Computed values

crystal  symmetry  case  theory  remark  result  lab value
NaYSn2O6  P4/mmm, no. 123  -  SevenNet-l3i5 (machine-learned potential)  -  incompressibility 153 GPa  -
In5Ga3Te8  C2, no. 5  (100) plane strained biaxially by +0.8%  HSE06@PBE  -  calculated lowest direct bandgap 0.846 eV  -
BaSrMn2O6  Fm-3m  -  DFT-PBE  not the ground state  calculated band gap 0.00 eV  -
KZn4SbO3  P-6m2, no. 187  -  DFT-PBE  -  mean atomic volume 18.6 A^3/atom  -
MnCoNi6  P4/mmm, no. 123  biaxially strained by +4.5% in the (001) plane, cell otherwise fixed  MEAM (force field)  -  E(ε) − E(0) 49.98 meV atom⁻¹; average in-plane normal stress (+ tensile, − compressive) 14.30 GPa  -
β-Co  -  -  DFT (LDA)  -  density of states within about 0.2 eV of the Fermi energy 1.197 states/eV per atom; Fermi velocity averaged over the Fermi surface 3.590 10⁵ m/s; DOS spin polarization near EF -67.20 %; maximum spin magnetic moment on a single atom 1.618 Bohr magnetons  Co (cubic close-packed (fcc), nanocrystalline, Fm-3m): ordered moment = 1.8 μB (film, 21.6 nm, for Co, 300 K, SQUID magnetometry)
GeHfO3  Pm-3m, no. 221  -  DFT-PBEsol  -  mean atomic volume 13.5 A^3/atom  -
ScNbSi  Fmmm, no. 69  +2.25% [001]/[010] shear strain  PET-OMAD-S (machine-learned potential)  -  E(ε) − E(0) 1.740 meV atom⁻¹; shear stress τ 1.466 GPa  -
SnCSi6  P-42m  -1.5% biaxial strain in the (001) plane  DFT-PBE  -  calculated band gap 0.00 eV  -
Al3AgSn  Cm, no. 8  pressure: 5 GPa  DFT-PBEsol  -  mean atomic volume 17.5 A^3/atom  -
TaPbSe2  P-6m2, no. 187  pressure: 4 GPa  DFT-PBEsol  -  mean atomic volume 22.5 A^3/atom  TaPbSe2 (P-6m2) at ambient pressure: volume = 23.96 Å³/atom (diffraction)
TiN  -  -0.8% uniaxial deformation along [111]  PET-OMAD-S (machine-learned potential)  -  mean atomic volume 9.3 A^3/atom  unstrained TiN (Fm-3m): volume = 9.49 Å³/atom (diffraction)
MgCd3O4  P3m1  -  DFT-PBE  -  GH 22.44 GPa; isotropic Young's modulus in the Voigt–Reuss–Hill (VRH) scheme 62.42 GPa; elastic constant C11 121.5 GPa; elastic constant C12 76.77 GPa; elastic constant C13 80.44 GPa  -
MoSiC2  P3m1, no. 156  -  DFT-PBEsol  -  mean atomic volume 11.4 A^3/atom  -
Nd6RuFe6In16  I4/mmm  -  DFT-PBE  -  mean atomic volume 22.4 A^3/atom  -
hcp Pt  P63/mmc  -  DFT-PBE  -  density of states within about 0.2 eV of the Fermi energy 1.937 states/eV per atom; Fermi velocity averaged over the Fermi surface 3.643 10⁵ m/s  -